* ordered CdS0.5Se0.5 (P4/nmm, #129): rev-vdW-DF2 (remark: doubtful) density of states within about 0.2 eV of the Fermi energy 0.120 states/eV per atom
* PdCo2B (Pnma, #62): PBEsol (remark: doubtful) total magnetic moment per atom 0.60 μB per atom
* ordered Hf0.25Ti0.75Si (Pmmm, #47), +1% biaxial strain in the (010) plane: PET-MAD-S 1.6 (machine-learned potential) total energy per atom referenced to zero strain 1.538 meV/atom, mean in-plane stress (negative in compression) 1.566 GPa
* Sr5Co2MoO10 (I4/mmm, #139): PBE+U maximum spin magnetic moment on a single atom 2.220 μ_B
* MnCu2Hf2F14 (P1, #1): PBE+U formation energy per atom -3.23 eV atom⁻¹
* WO3 (Pm-3m, #221), -0.75% biaxial strain in the (110) plane: SevenNet-0 (machine-learned potential) total energy per atom referenced to zero strain 2.065 meV/atom, mean in-plane stress (negative in compression) -3.101 GPa
* 3R-MoSSe (R3m), -3% biaxial strain in the (0001) plane, other dimensions held: PBE+D3(BJ) lowest optical-branch frequency at the BZ center (negative for an imaginary mode) 210.3 1/cm
* GaSe (P63/mmc, #194), on the lattice of GaTe: PBE+D3(BJ) average nearest-neighbor distance ⟨dNN⟩ 2.529 Å, mean bond length between the Se site and its 3 nearest neighbours 2.576 Å
* SrHfO3 (P4/mbm, #127): MACE-MPA-0+D3(BJ) (machine-learned potential) E − E(Cmcm) 9.14 meV/atom
* bcc Ca: PBE density of states within about 0.2 eV of the Fermi energy 1.557 states/eV per atom, average electron speed at the Fermi level 3.132 10⁵ m/s, elastic stiffness constant C11 13.46 GPa, elastic stiffness constant C12 17.83 GPa, elastic stiffness constant C44 10.34 GPa
* calcite-type MgCO3, +3% biaxial strain in the (11-20) plane: MACE-MPA-0 (machine-learned potential) total energy per atom referenced to zero strain 10.35 meV/atom, mean in-plane stress (negative in compression) 5.333 GPa
* NaZnP (P63mc, #186): PET-MAD-S 1.6 (machine-learned potential) Hill-averaged shear modulus GH 21.47 GPa, aggregate Young's modulus Y (VRH) 54.77 GPa, elastic stiffness constant C11 127.5 GPa, elastic stiffness constant C12 31.95 GPa, elastic stiffness constant C13 7.92 GPa, elastic stiffness constant C33 54.75 GPa
* ordered In0.5Ga0.5Te, two-dimensional structure: PBE+D3(BJ) lowest optical-branch frequency at the BZ center (negative for an imaginary mode) 36.07 1/cm
* MoB2 (P63/mmc, #194): PBEsol formation energy per atom -0.49 eV atom⁻¹; vs lab value: MoB2 (hexagonal, P6/mmm): formation enthalpy -96.2 kJ/mol, or -0.332 eV/atom (298 K)
* YN (P63/mmc): r2SCAN computed smallest direct gap 1.370 eV; vs lab value: YN (Fm-3m): smallest direct gap 1.45 eV (powder, optical absorption edge)
* ScGa2AlN4 (P-42m): PBE lowest optical-branch frequency at the BZ center (negative for an imaginary mode) 180.1 1/cm, relative permittivity εr (electronic contribution, averaged over directions) 6.033, long-wavelength index of refraction (isotropic average) 2.456, birefringence (ne − no) -0.025